Simulation summary

compound  symmetry  system  method  remark  result  expt.
thortveitite-type In2Ge2O7  -  -  r2SCAN meta-GGA  -  net magnetization 0.00 Bohr magnetons per atom  -
Mn5Ni  Amm2  -  r2SCAN meta-GGA  -  E_f -0.07 eV atom⁻¹  -
ScNiGe  Pnma  -  r2SCAN meta-GGA  -  spin polarization of the current (negative for minority spin) 0.00 %; lowest Drude plasma frequency in any crystal direction 2.82 eV; highest Drude plasma frequency along any direction 4.45 eV; ρ0λ 16.9 10⁻¹⁶ Ω m²; ρλ along the best axis 10.6 10⁻¹⁶ Ω m²; ρ0λ along the worst transport axis 30.7 10⁻¹⁶ Ω m²  -
Ti2AuBe2  P4/mbm  (201) surface  r2SCAN meta-GGA  -  work function Φ 4.42 eV  -
Hf4TiC5  R-3m  -  r2SCAN meta-GGA  -  average volume per atom 12.0 Å³ per atom  -
SrZn2As2  P-3m1  v_Zn^0, Zn-rich limit  r²SCAN+rVV10  -  formation energy 1.71 eV  -
Cu3NbTe2Se2 (110)  Cmm2  -  r²SCAN+rVV10  -  EA (semi-local DFT) 3.40 eV; E_vac − E_VBM (semilocal DFT) 4.48 eV  -
LaNb3O9  C2/m  -  HSE06 hybrid DFT  -  theoretical Eg (with SOC) 3.24 eV  LaNb3O9 (perovskite): band gap = 3.22 eV
InPF6  R-3m  -  HSE06 hybrid DFT  -  theoretical direct band gap 6.01 eV; theoretical Eg (with SOC) 5.66 eV  -
YBO3 (101)  Pnma  -  r²SCAN+rVV10  -  ionization energy 6.44 eV  -
Sr2CaIrO6  P21/c  -  r2SCAN meta-GGA  -  maximum atomic magnetic moment μ_max 1.18 μB; magnetization 0.00 T; ferromagnetic stabilization energy relative to the lowest competing magnetic order -42 meV per magnetic atom  ordered moment = 1.33 μB (for Ir, by neutron diffraction)
ordered In0.5Ga0.5N  Pmc21  Al_i  r2SCAN meta-GGA  may include the filling of a band  insertion voltage V_ins (one Al atom added) -1.17 V  -
fluorite-type CuAl2  Fm-3m  -  DFT (PBEsol)  -  E_f -0.18 eV atom⁻¹  CuAl2 (θ, I4/mcm): formation enthalpy = -40.2 kJ/mol
Ti6N  R-3  (2-1-13) surface  r2SCAN meta-GGA  -  work function Φ 3.96 eV  -
AuIn24As7Se48  P1  non-spin-polarized  r²SCAN+rVV10  -  average volume per atom 27.3 Å³ per atom  -
ordered In0.5Al0.5O (0001)  R-3m  -  DFT (PBEsol)  -  surface energy per unit area 0.56 J/m2  -
Y3SiN2 (21-30)  P63/mmc  -  DFT-LDA  -  surface energy per unit area 1.39 J/m2  -
K2FeF5  C2/m  -  Slack's formula on r²SCAN+U's elastic constants  -  Slack-model lattice thermal conductivity κL at room temperature 2.2 W m⁻¹ K⁻¹  -
ScMg2Ni  I4/mmm  -  r2SCAN meta-GGA  -  net magnetization 0.00 Bohr magnetons per atom  -
SrNiTeO6  P312  -  r2SCAN meta-GGA  -  crystallographic density Dx 5.17 g/cm³; energy above the convex hull of competing phases -45 meV per atom; E_coh per atom 4.51 eV atom⁻¹  -
MgSi23  Pm-3n  dilute Pb solute  r2SCAN meta-GGA  -  solution enthalpy ΔH_sol of lead 0.32 eV; solution energy of Pb referenced to its chemical potential at saturation 0.32 eV; Pb impurity relaxation volume Ω_rel 3.2 Å³  -
Ba3Sr4O7  Immm  -  HSE06 hybrid DFT  -  theoretical band-gap energy 3.85 eV  -
Sr3CuZr4(AsO4)8  P1  -  DFT (PBEsol)  -  crystallographic density Dx 4.23 g/cm³; energy above the convex hull of competing phases 80 meV per atom  -
Ti2VIn (001)  P4/mmm  -  the study of adsorption in BEEF-vdW (on RPBE's structures)  -  BEEF-vdW ensemble spread of the H* binding energy 0.07 eV  -
HgInAlS4  I-4  -  r²SCAN+rVV10  -  net magnetization 0.00 Bohr magnetons per atom  -
Rh4GaGe3 (10-11)  R3  -  r2SCAN meta-GGA  -  surface energy per unit area 1.30 J/m2  -
L12 Pt3Zn  Pm-3m  (111) surface  r2SCAN meta-GGA  -  work function Φ 5.19 eV  -
Heusler Co2ZrSn (110)  Fm-3m  -  r2SCAN meta-GGA  -  surface energy per unit area 1.95 J/m2  -
TlBSe3  Cc  (010) surface  r2SCAN meta-GGA  -  ionization energy 4.68 eV  -
Cs2(NO2)(NO3)  Ima2  (101)-oriented surface  r2SCAN meta-GGA  may be polar  surface energy per unit area 0.21 J/m2  -
Cu3In2GaSe6  C2  -  HSE06 hybrid DFT  -  theoretical direct band gap 1.00 eV; theoretical Eg (with SOC) 0.93 eV; crystallographic density Dx 5.57 g/cm³; energy above the convex hull of competing phases 3 meV per atom  -
YMo6Se8  R-3  neutral Se vacancy  r2SCAN meta-GGA  -  M_tot(with vacancy) − M_tot(pristine) 0.83 μB  -